Simulation summary

In the lab, unstrained Mg2SiO4 (forsterite, Pnma) shows a band gap of 8.7 eV (300 K, normal-incidence specular reflectance). At the HSE06@PBE level, Mg2SiO4 (Fd-3m) (+1.6% biaxial strain in the (001) plane, other dimensions held) shows a calculated smallest direct gap of 6.585 eV.

At the PBE+D3 level, B2NP (No. 8) (uniaxially strained by +1.5% along [010]) shows a volume of 9.8 Å³/atom.

Experimentally, ZnSiO3 (phase not stated) has a formation enthalpy of -1262 kJ/mol. According to MACE-MPA-0 (machine-learned potential), ZnSiO3 (No. 167) has a formation energy of -2.05 eV/atom.

Measurements on HgS (F-43m) find a volume of 25.05 Å³/atom (diffraction). At the PBEsol level, beta-HgS shows a volume of 25.5 Å³/atom.

According to LDA (VWN), ScInN2 (R3m) has an electron effective mass of 0.21 m_e.

At the PET-OMAD-S (machine-learned potential) level, RuAgCu2 (No. 156) shows an elastic constant C44 of 46.06 GPa, a Poisson's ratio (Hill average) of 0.365, a longitudinal speed of sound in a polycrystal of 4.814 km/s, a transverse speed of sound in a polycrystal of 2.222 km/s and an elastic Debye temperature of 314.2 K.

At the PBEsol level, CuAu-ordered Ga2PAs (P-4m2) (+0.75% biaxial strain in the (001) plane) shows a volume of 21.5 Å³/atom.

At the PBEsol level, ordered Cs0.25K0.75Cl (No. 221) shows a static dielectric constant of 7.0.

At the PBEsol level, α-Mg (remark: doubtful) shows a density of states within about 0.4 eV of the Fermi level of 0.372 states/eV per atom.

According to PBEsol, ordered InP0.75Sb0.25 (No. 215) has a shear modulus (Hill average) of 27.54 GPa, a Young's modulus (Hill average) of 71.42 GPa, an elastic constant C11 of 83.10 GPa, an elastic constant C12 of 46.22 GPa, an elastic constant C44 of 36.05 GPa and a Poisson's ratio (Hill average) of 0.297.

According to PBE, CoAl5 (No. 10) has a density of states within about 0.2 eV of the Fermi level of 0.374 states/eV per atom.

At the LDA level, ordered Zn0.25Cd0.75O (No. 221) shows a volume of 11.9 Å³/atom.

At the r2SCAN level, TaMoN2 (No. 187) (remark: without LO-TO splitting) shows a highest zone-center phonon of 586 cm-1.

When unstrained InP (F-43m) is measured, the volume is 25.03 Å³/atom (diffraction). According to PET-OMat-S+D3(BJ) (machine-learned potential), ZB InP ((001) in-plane biaxial strain of +0.75%) has a volume of 25.7 Å³/atom.

According to LDA, ScInGaN3 (No. 156) (remark: doubtful: it includes the strain energy of another functional's geometry) has a formation energy of -0.88 eV/atom.

When NaBr (Fm-3m) is measured, the volume is 26.65 Å³/atom (305 K, diffraction). According to PBE, NaCl-type NaBr has a volume of 27.5 Å³/atom.

Experiment gives unstrained Mg2Si (antifluorite, Fm-3m) a band gap of 0.77 eV (0 K). At the HSEsol level, Mg2Si (No. 225) (uniaxially strained by +3% along [111], zero transverse strain) shows a calculated band gap of 0.45 eV.

According to PBEsol, SrAs (P-62m) (on the lattice of SrP) has a mean distance to the nearest neighbour of 2.793 Å and a mean distance from the As site to its first shell of neighbours of 2.526 Å.

In experiments on LuH2 (Fm-3m), the volume is 10.62 Å³/atom (diffraction). According to PBE, cubic LuH2 has a volume of 10.5 Å³/atom.

According to PBEsol, BaAl4 (No. 139) (remark: doubtful: the k-mesh, or the interpolation on it, may be too coarse) has a resistivity at 300 K of 23.8 μΩ cm.

In experiments on unstrained Ga (Cmce), the volume is 19.47 Å³/atom (diffraction). According to PET-OMAD-S (machine-learned potential), Ga (No. 64) (uniaxially strained by -1% along [100]) has a volume of 19.0 Å³/atom.

In the lab, unstrained LaH2 (Fm-3m) shows a resistivity of 30 μΩ cm (295 K). At the PBEsol level, fluorite-type LaH2 (No. 225) ((001) in-plane biaxial strain of -1.5%) shows a resistivity from phonons at 300 K (in the basal plane) of 15.46 μΩ cm, a resistivity from phonons at 300 K (along c) of 17.22 μΩ cm, an electron-phonon coupling constant λ of 0.198 and an electrons' mean free path at 300 K of 10.60 nm.

According to PBEsol, Ge2SiC (No. 115) ((001) in-plane biaxial strain of -3%) has a calculated band gap of 0.00 eV.

According to AM05, ScYN2 (No. 129) (remark: doubtful: it includes the strain energy of another functional's geometry) has a formation energy of -2.01 eV/atom.

As measured, unstrained BaO2 (I4/mmm) has a highest zone-centre phonon of 843 cm⁻¹ (powder, Raman). At the vdW-DF2 level, tetragonal BaO2 (No. 139) ((001)-plane biaxial strain: +2.4%, cell clamped out of plane) (remark: without LO-TO splitting) shows a highest zone-center phonon of 770 cm-1.

At the MACE-MPA-0 (machine-learned potential) level, Mo2CGe (No. 194) shows a volume of 12.8 Å³/atom.

According to PET-OMAD-S (machine-learned potential), InGa2AlAs4 (No. 121) has a shear modulus (Hill average) of 31.90 GPa, a Young's modulus (Hill average) of 81.51 GPa, an elastic constant C11 of 88.26 GPa, an elastic constant C12 of 47.00 GPa, an elastic constant C13 of 47.41 GPa and an elastic constant C33 of 89.85 GPa.

As measured, WAl5 (δ, hexagonal MoAl5-type) has a density of 5.71 g/cm³ (X-ray). At the PBEsol level, WAl5 (No. 182) shows a density of 5.821 g/cm³, a mean distance to the nearest neighbour of 2.739 Å, a lattice constant a of 4.876 Å, a lattice constant c of 8.834 Å and a mean distance from the W site to its 12 nearest neighbours of 2.775 Å.

Experiment gives unstrained TiN (Fm-3m) a plasma energy of 7 eV. According to r2SCAN, rock-salt TiN (Fm-3m) (+2.4% uniaxial strain along [111]) has a density of states within about 0.2 eV of the Fermi level of 0.415 states/eV per atom, a mean Fermi velocity of 7.142 10⁵ m/s, a Drude plasma energy (mean over directions) of 7.752 eV, a Drude plasma energy (in the basal plane) of 7.853 eV, a Drude plasma energy (along c) of 7.547 eV and a resistivity times mean free path, ρλ (mean over directions) of 6.054 10⁻¹⁶ Ω m².

When CdS (P63mc) is measured, the formation enthalpy is -162 kJ/mol, or -0.84 eV/atom (α (hexagonal), 298 K). At the PET-OMat-S (machine-learned potential) level, wurtzite CdS shows a formation energy of -0.65 eV/atom.

At the r2SCAN+D4 level, ordered GaP0.5Sb0.5 (No. 156) shows a density of states within about 0.2 eV of the Fermi level of 0.023 states/eV per atom.

According to PBEsol, LiNO3 (No. 167) has a shear modulus (Hill average) of 28.66 GPa, a Young's modulus (Hill average) of 70.61 GPa, an elastic constant C11 of 104.3 GPa, an elastic constant C12 of 29.96 GPa and an elastic constant C13 of 16.89 GPa.